DFT results

formula; space group; system; method; remark; result; measured
VLi8O6; R-3; -1% biaxial strain in the (0001) plane; SevenNet-0 (machine-learned potential); -; "ΔE vs. the undeformed cell 1.016 meV per atom; mean biaxial stress (tension positive) -1.948 GPa"; -
Nb2TaP3; Fdd2; +4.5% shear strain between [010] and [001]; r²SCAN; -; "ΔE vs. the undeformed cell 11.45 meV per atom; shear stress σs 5.201 GPa"; -
SnGeSi10; Cm; +0.75% shear strain between [001] and [010]; GGA-PBE; -; "ΔE vs. the undeformed cell 0.220 meV per atom; shear stress σs 0.433 GPa"; -
cubic GeTe; Fm-3m; -; GGA-PBE; -; computed energy gap 0.38 eV; GeTe (amorphous): optical gap = 0.7 eV (298 K, Tauc extrapolation, optical absorption)
SnCo2Zr; Fm-3m; on the lattice of TiCo2Sn; MACE-MPA-0 (machine-learned potential); -; "arithmetic mean of the Voigt and Reuss shear moduli 89.11 GPa; E_VRH 239.9 GPa; c11 318.0 GPa; c12 230.2 GPa; c44 142.6 GPa; Hill-averaged Poisson ratio 0.346"; -
PdPtSi; F-43m; -; BLYP; -; "density of electronic states g(E) within roughly 0.2 eV on either side of the Fermi level 0.491 states/eV per atom; average electron speed at the Fermi level 6.463 10⁵ m/s"; -
Ti3ZrO8; Cm; +1% uniaxial strain along [100]; GGA-PBEsol; -; "ΔE vs. the undeformed cell 0.311 meV per atom; stress along the uniaxial loading direction (positive for tension) 0.984 GPa"; -
GaInSe2Te; Cm; -; LDA; doubtful: it includes the strain energy of another functional's geometry; formation energy from the elements -0.33 eV atom⁻¹; -
TaFePb2O6; Fm-3m; spins alternating (001) planes; GGA-PBEsol; -; net magnetization 0.00 μ_B/atom; -
SiC; P63/mmc; -; LDA; -; volume per atom 8.3 A^3/atom; SiC (24-layer polytype, R3m): volume = 10.37 Å³/atom (diffraction)
Ti3HfO8; Cmmm; -; WC; doubtful; electron band mass 1.01 m₀; -
Sc2GaAlO6; R3; -; LDA; -; volume per atom 10.1 A^3/atom; -
TiMnCdO4; Imma; -; r²SCAN; -; largest atomic spin magnetic moment 4.460 μ_B; -
Hf4S4Te3Se; -; sheet; LDA; -; "avg. NN distance rNN 2.596 Å; thickness between the outermost atoms 3.223 Å; a-axis lattice constant 7.350 Å; mean radius of the first coordination shell around the hafnium site 2.620 Å"; -
RbK3F4; Cmmm; -; PET-MAD-S 1.6 (machine-learned potential); -; incompressibility 34 GPa; -
Al2Cr3Ta5C6; P3m1; -1.5% biaxial strain in the (0001) plane; PET-OMat-S (machine-learned potential); -; "ΔE vs. the undeformed cell 6.976 meV per atom; mean biaxial stress (tension positive) -5.986 GPa"; -
delafossite TaCuN2; R-3m; -3% uniaxial strain along [1-100]; PET-OMAD-S (machine-learned potential); -; volume per atom 12.0 A^3/atom; unstrained TaCuN2 (R-3m): volume = 12.38 Å³/atom (293 K, diffraction)
VPtTe4; P2/m; +1% biaxial strain in the (001) plane; PBE+D3(BJ); -; "density of electronic states g(E) within roughly 0.2 eV on either side of the Fermi level 0.614 states/eV per atom; spin polarization around the Fermi energy 48.01 %; largest atomic spin magnetic moment 1.558 μ_B; ΔE vs. the undeformed cell 0.952 meV per atom; mean biaxial stress (tension positive) 0.606 GPa"; -
B2 CoAl; Pm-3m; on the lattice of CoFe; SevenNet-0 (machine-learned potential); without LO-TO splitting; highest optical phonon frequency at Γ 256 cm^-1; -
TiZr2HfSe8; Amm2; -; GGA-PBEsol; -; "crystallographic density Dx 5.618 g cm⁻³; avg. NN distance rNN 2.549 Å; a-axis lattice constant 3.679 Å; unit-cell parameter b 10.51 Å; unit-cell edge length c 15.91 Å; mean bond length between the Se site and its 2 nearest neighbours 2.585 Å"; -
LiAsF6; R-3; on the lattice of LiPF6; r²SCAN; doubtful; directionally averaged hole effective mass (harmonic mean) 6.434 m₀; -
LuLaTe6; -; sheet, +0.75% biaxial strain in its plane; GGA-PBE; -; "avg. NN distance rNN 3.156 Å; thickness between the outermost atoms 9.275 Å; shortest center-to-vertex distance in the Te coordination polyhedron 3.106 Å; longest Te–neighbour distance in the first coordination sphere 3.414 Å"; -
Pt4GeSi3; Pm; +1% biaxial strain in the (010) plane; GGA-PBEsol; -; computed energy gap 0.00 eV; -
Sr2LaIrO6; R-3; -; GGA-PBE; -; "crystallographic density Dx 6.587 g cm⁻³; avg. NN distance rNN 2.144 Å; a-axis lattice constant 6.085 Å; unit-cell edge length c 14.21 Å; mean bond length between the Sr site and its 12 nearest neighbours 3.008 Å"; -
InGaPBi; Pmm2; -; GGA-PBEsol; -; lowest optical phonon frequency at Γ (imaginary shown as negative) 24.68 cm^-1; -
K6ZnSe4; P63mc; +1.5% biaxial strain in the (0001) plane; GGA-PBE; -; "directionally averaged hole effective mass (harmonic mean) 0.987 m₀; ΔE vs. the undeformed cell 1.603 meV per atom; mean biaxial stress (tension positive) 0.533 GPa"; -
FeB-type TiSi; -; +1.5% uniaxial strain along [001], other dimensions held; AM05; -; computed energy gap 0.00 eV; unstrained TiSi (Pnma): band gap = 0 eV (metallic, no gap)
hexagonal LiO; P63/mmc; -1.5% biaxial strain in the (0001) plane; r²SCAN; doubtful; directionally averaged hole effective mass (harmonic mean) 2.676 m₀; -
MgZnO2; P4/mmm; -3% biaxial strain in the (001) plane; PW91; -; computed direct band gap 3.148 eV; MgZnO2 (alloy, P63mc): band gap = 4.5 eV (film)
Ge2STe; P4/mmm; -; GGA-PBEsol; doubtful: it includes the strain energy of another functional's geometry; formation energy from the elements -0.07 eV atom⁻¹; -
TaNO; C2/m; -1.6% uniaxial strain along [100]; RPBE; -; electron band mass 1.17 m₀; -
HfTe2; P-3m1; +2.4% uniaxial strain along [0001]; LDA (VWN); -; "density of electronic states g(E) within roughly 0.2 eV on either side of the Fermi level 0.314 states/eV per atom; average electron speed at the Fermi level 5.229 10⁵ m/s"; -